Computed values

r2SCAN meta-GGA predicts that CuAu2 in I4/mmm has a modulus of rigidity of 27 GPa and a Young's modulus of 77 GPa. r2SCAN+rVV10 predicts that the (0001) surface of Bi13Te12Se4Cl8 in R-3m has a γ$_{surf}$ of 0.10 J/m^2. r2SCAN+rVV10 predicts that a Zn$_{5}$Ba$_{4}$As$_{4}$O$_{3}$(021) slab in C222$_{1}$, #20 has a γ$_{surf}$ of 0.83 J/m^2. r2SCAN+U+rVV10 predicts that copper oxide (Cu$_{2}$O) in Cccm, #66 has a net spin moment of 0.00 μB/atom. r2SCAN+rVV10 predicts that MnZn$_{2}$CaN$_{16}$H$_{32}$Cl$_{8}$ in P2/m, #10 has an E$_{form}$ of -0.55 eV atom⁻¹. HSE06 hybrid DFT gives Zn$_{3}$Si$_{8}$N$_{10}$ in P2$_{1}$/m, #11 a calculated band gap of 1.86 eV. r2SCAN meta-GGA predicts that Fe4NiGa in C2/m has an E$_{form}$ of -0.09 eV atom⁻¹. r2SCAN+rVV10 gives the (11-22) surface of Sc3Zr2Bi3 in P63/mcm a γ$_{surf}$ of 1.27 J/m^2. HSE06 hybrid DFT gives CsRbSH$_{2}$Se in P4, #75 a calculated band gap of 4.28 eV. r2SCAN meta-GGA predicts that perovskite MgNaH$_{3}$ has a modulus of rigidity of 31 GPa and a Young's modulus of 74 GPa. GW (G₀W₀@r2SCAN) predicts that NaGaO2 in Pna21 (start: r²SCAN) has a calculated band gap of 5.79 eV. r2SCAN+rVV10 gives a Bi$_{3}$Sr$_{3}$Ba$_{4}$KTe$_{3}$(4$\bar{3}$$\bar{1}$1) slab in R3, #146 a γ$_{surf}$ of 0.57 J/m^2. HSE06 hybrid DFT predicts that Al$_{2}$ZnCuLiSe$_{2}$S$_{3}$ in C222$_{1}$, #20 has a calculated band gap of 3.21 eV. r2SCANh gives RuSb$_{32}$O$_{47}$ in P1, #1 a calculated band gap of 2.36 eV. r2SCAN+rVV10 predicts that an IrSiTe(100) slab in P2$_{1}$/c, #14 has a γ$_{surf}$ of 1.04 J/m^2. HSE06 hybrid DFT predicts that K2PdS in Cmme has a net spin moment of 0.00 μB/atom. DD-RSH-CAM, as a correction to r2SCAN+rVV10 predicts that the (111) surface of Rb4Sn2Te7 in C2/c (remark: about 0.4 eV more on a face of like energy) has an E$_{vac}$ − E$_{VBM}$ (DD-RSH-CAM) of 5.20 eV and an EA (DD-RSH-CAM) of 2.84 eV. r2SCAN meta-GGA predicts that potassium palladium niobium oxide (KPdNb$_{7}$O$_{19}$) in Pc, #7 has an E$_{form}$ of -2.68 eV atom⁻¹. r2SCAN meta-GGA gives the (001) surface of Y2Po3 in Fddd an ionization energy of 4.91 eV. r2SCAN+rVV10 gives cesium vanadium nitride (CsVN$_{2}$) in Fd$\bar{3}$m, #227 a mean atomic volume of 17.8 Å^3/atom. HSE06 hybrid DFT gives AlMgLuCaLi$_{2}$N$_{4}$ in P2$_{1}$/m, #11 a calculated band gap of 3.00 eV. HSE06, as a correction to r2SCAN predicts that an AlScO$_{3}$ perovskite(112) slab in Pnma, #62 (against: SiC) has an IP (HSE06) of 8.39 eV and a HSE06 electron affinity of 1.77 eV. optB86b-vdW predicts that copper titanium selenide (CuTiSe$_{2}$) in R3m, #160 has a ρ$_{calc}$ of 5.89 g/cm^3, a signed distance to the hull of all other phases (positive above) of 109 meV per atom and a D(E$_{F}$) of 0.63 per eV per atom. an estimate of Ce³⁺'s light (PBEsol ΔSCF and a learned potential's force constants, scaled to measurement) predicts that Li8Ba3Ca3Si4N12 in C2 has an estimated Ce³⁺ 5d→4f emission energy of 1.98 eV.